DFT results

Within DFT (PBEsol), Li2TaNbO6 (Fm-3m) is found to have a computed Eg of 1.94 eV.
Within PBEsol+D3(BJ), potassium lutetium sulfide (KLuS2) (R-3m, rhombohedral) ((10-10) in-plane biaxial strain of +1.5%) is found to have a computed Eg of 1.88 eV. Measurements on KLuS2 (R-3m) find an optical gap of 4.03 eV (at room temperature, by photoluminescence excitation, on Eu-doped single-crystalline platelets).
SrPbTiSnO6 (P4/nmm, tetragonal) was studied in HSEsol, where its computed Eg equals 3.26 eV.
Within rev-vdW-DF2, WSeTe (P3m1) (-2.4% biaxial strain in the (0001) plane) (remark: doubtful) is found to have a computed Eg of 0.41 eV.
ordered Mg0.5Zn0.5O (R-3m, rhombohedral) ((0001) in-plane biaxial strain of +2.4%) was studied in GW (G0W0@PBE), where its computed Eg equals 4.26 eV. As measured, Mg0.5Zn0.5O (alloy) has a band gap of 4.5 eV (film, metastable solid solution).
Within GW (G0W0@PBE), tetragonal barium titanate (-2.4% axial strain in the [110] direction) is found to have a computed Eg of 3.37 eV. Measurements on BaTiO3 (P4mm) find a band gap of 3.3 eV (n-type).
Within HSE06@PBE, Na2Mg2CS (P4mm, tetragonal) ((001) in-plane biaxial strain of +0.75%) is found to have a computed Eg of 1.30 eV.
indium phosphide (InP) ((001) in-plane biaxial strain of +1.2%) was studied in r²SCAN0, where its computed Eg equals 2.23 eV. Measurements on unstrained InP (F-43m) find a band gap of 1.35 eV (300 K).
Within DFT (PBEsol), CoPd (R-3m, rhombohedral) (under biaxial strain of +1.5% in the (10-10) plane, other dimensions fixed) is found to have a computed Eg of 0.00 eV. When unstrained Pd0.5Co0.5 (alloy) is measured, the band gap is 0 eV (metallic, no gap).
Within DFT (PBE), rock-salt gallium nitride (Fm-3m, cubic) is found to have a computed Eg of 0.38 eV. When GaN (wurtzite, P63mc) is measured, the band gap is 3.4 eV (optical).
ZnMnTe2 (Pmmm, orthorhombic) was studied in LAK, where its computed Eg equals 0.00 eV. In the lab, ZnMnTe2 (alloy, F-43m) shows an optical gap of 2.0 eV (UV-vis-NIR absorption edge).
ZrPtGeSi (Pm) was studied in DFT (PBEsol), where its computed Eg equals 0.00 eV.